With r²SCAN, we obtain for Ti₃Ni₁₂Ga in P6̄m2 (remark: the magnetic order is undecided) a maximum local magnetic moment of 0.13 Bohr magnetons, a saturation magnetisation μ_0M_s of 0.04 T and a magnitude of the spin polarisation of the Fermi-level density of states of 74 %.

Calculations on Ba₃FeN₃ in P6₃/m with r²SCAN yield a maximum local magnetic moment of 1.56 Bohr magnetons, a saturation magnetisation μ_0M_s of 0.00 T and an energy by which FM order is favored over the best competing order of -53 meV per magnetic atom.

Calculations on Cu₁₆Zn₇CrSn₈S₃₂ in C2 with r²SCAN (remark: the magnetic order is undecided) yield a maximum local magnetic moment of 3.27 Bohr magnetons, a saturation magnetisation μ_0M_s of 0.04 T and an energy by which FM order is favored over the best competing order of 0.0 meV per magnetic atom.

Calculations on NbSiO₄ in I4₁/amd with r²SCAN yield a maximum local magnetic moment of 0.54 Bohr magnetons, a saturation magnetisation μ_0M_s of 0.00 T and an energy by which FM order is favored over the best competing order of -13 meV per magnetic atom.

Calculations on Hf₂NiAl₃ in R3̄m with r²SCAN yield a maximum local magnetic moment of 0.39 Bohr magnetons, a saturation magnetisation μ_0M_s of 0.00 T, a magnitude of the spin polarisation of the Fermi-level density of states of 0.00 % and an energy by which FM order is favored over the best competing order of -12 meV per magnetic atom.

Calculations on Fe₂P₅O₁₆ in P2/c with r²SCAN yield a maximum local magnetic moment of 3.69 Bohr magnetons, a saturation magnetisation μ_0M_s of 0.00 T, a magnitude of the spin polarisation of the Fermi-level density of states of 0.00 % and an energy by which FM order is favored over the best competing order of -5 meV per magnetic atom.

With r²SCAN, we obtain for Sc5Ru in C2/m a maximum local magnetic moment of 0.60 Bohr magnetons, a saturation magnetisation μ_0M_s of 0.00 T, a magnitude of the spin polarisation of the Fermi-level density of states of 0.00 % and an energy by which FM order is favored over the best competing order of -18 meV per magnetic atom.

Calculations on MnZr7Mo8O32 in P1 with HSE06 (remark: the magnetic order is undecided) yield a maximum local magnetic moment of 4.27 Bohr magnetons, a saturation magnetisation μ_0M_s of 0.20 T and an energy by which FM order is favored over the best competing order of -8 meV per magnetic atom.

With r2SCAN+rVV10, we obtain for Ta2MnAl3 in R-3m a maximum local magnetic moment of 2.88 Bohr magnetons, a saturation magnetisation μ_0M_s of 0.00 T, a magnitude of the spin polarisation of the Fermi-level density of states of 0.00 % and an energy by which FM order is favored over the best competing order of -14 meV per magnetic atom.

Calculations on V₄S₉Br₄ in P4/nmm with r²SCAN yield a maximum local magnetic moment of 1.30 Bohr magnetons, a saturation magnetisation μ_0M_s of 0.00 T and an energy by which FM order is favored over the best competing order of -53 meV per magnetic atom.

Calculations on Sr₄Ca₁₁AgO₁₆ in I4/mmm with r²SCAN yield a maximum local magnetic moment of 0.32 Bohr magnetons, a saturation magnetisation μ_0M_s of 0.00 T and an energy by which FM order is favored over the best competing order of -2 meV per magnetic atom.

Calculations on Hg₈Cd₃TaTe₈S₄ in Cm with r2SCAN+rVV10 yield a maximum local magnetic moment of 0.69 Bohr magnetons, a saturation magnetisation μ_0M_s of 0.00 T, a magnitude of the spin polarisation of the Fermi-level density of states of 0.00 % and an energy by which FM order is favored over the best competing order of -30 meV per magnetic atom.

Calculations on CaMg₂₈HgCr₂O₃₂ in Fmmm with HSE06 (remark: the magnetic order is undecided) yield a maximum local magnetic moment of 3.03 Bohr magnetons, a saturation magnetisation μ_0M_s of 0.00 T and an energy by which FM order is favored over the best competing order of -9 meV per magnetic atom.

With r²SCAN, we obtain for Ba₆Nb₅S₁₇ in P1 a maximum local magnetic moment of 0.20 Bohr magnetons, a saturation magnetisation μ_0M_s of 0.00 T and an energy by which FM order is favored over the best competing order of -6 meV per magnetic atom.

With LDA, we obtain for Sc₃MgC in Pm3̄m (remark: the magnetic order is undecided) a maximum local magnetic moment of 0.08 Bohr magnetons, a saturation magnetisation μ_0M_s of 0.08 T, a magnitude of the spin polarisation of the Fermi-level density of states of 3 % and an energy by which FM order is favored over the best competing order of 2 meV per magnetic atom.

With r²SCAN, we obtain for Cs3CaEu4Mo8O32 in P1 (remark: the magnetic order is undecided) a maximum local magnetic moment of 6.13 Bohr magnetons, a saturation magnetisation μ_0M_s of 0.37 T, a magnitude of the spin polarisation of the Fermi-level density of states of 100 % and an energy by which FM order is favored over the best competing order of 0.0 meV per magnetic atom.

Calculations on Np₂IrZnGe₂ in Pmc2₁ with r²SCAN (remark: the magnetic order is undecided) yield a maximum local magnetic moment of 3.61 Bohr magnetons, a saturation magnetisation μ_0M_s of 0.70 T and a magnitude of the spin polarisation of the Fermi-level density of states of 49 %.

Experimentally, MnFeB2 (alloy, Pnma) has a saturation moment per atom of 0.6816 μB (magnetometry). Calculations on MnFeB₂ in P2₁/m with r²SCAN yield a maximum local magnetic moment of 2.17 Bohr magnetons, a saturation magnetisation μ_0M_s of 1.48 T, a magnitude of the spin polarisation of the Fermi-level density of states of 17 % and an energy by which FM order is favored over the best competing order of 59 meV per magnetic atom.

With r2SCAN+U, we obtain for Ca₃Ni₂O₇ in Cmc2₁ (remark: the magnetic order is undecided) a maximum local magnetic moment of 0.61 Bohr magnetons, a saturation magnetisation μ_0M_s of 0.00 T, a magnitude of the spin polarisation of the Fermi-level density of states of 100 % and an energy by which FM order is favored over the best competing order of 2 meV per magnetic atom.

Calculations on Sr₂Pd₇ in R3̄m with r²SCAN (remark: the magnetic order is undecided) yield a maximum local magnetic moment of 0.13 Bohr magnetons, a saturation magnetisation μ_0M_s of 0.03 T and an energy by which FM order is favored over the best competing order of 2 meV per magnetic atom.

Measurements on CaIrO3 (Cmcm) find a saturation moment per atom of 0.008 μB (polycrystal, 5 K, SQUID magnetometry). With r²SCAN, we obtain for CaIrO3 in Cmcm (remark: the magnetic order is undecided) a maximum local magnetic moment of 0.41 Bohr magnetons, a saturation magnetisation μ_0M_s of 0.00 T, a magnitude of the spin polarisation of the Fermi-level density of states of 0.00 % and an energy by which FM order is favored over the best competing order of -2 meV per magnetic atom.

Calculations on Ba₂RuO₃ in Immm with r²SCAN yield a maximum local magnetic moment of 0.98 Bohr magnetons, a saturation magnetisation μ_0M_s of 0.00 T and an energy by which FM order is favored over the best competing order of -24 meV per magnetic atom.

Calculations on Ni₁₅Cu₄Ga in P4/mmm with r²SCAN yield a maximum local magnetic moment of 0.64 Bohr magnetons, a saturation magnetisation μ_0M_s of 0.43 T, a magnitude of the spin polarisation of the Fermi-level density of states of 59 % and an energy by which FM order is favored over the best competing order of 15 meV per magnetic atom.

Calculations on Ba₂Ir₃O₈ in R3̄m with r²SCAN (remark: the magnetic order is undecided) yield a maximum local magnetic moment of 0.25 Bohr magnetons, a saturation magnetisation μ_0M_s of 0.00 T, a magnitude of the spin polarisation of the Fermi-level density of states of 0.00 % and an energy by which FM order is favored over the best competing order of -3 meV per magnetic atom.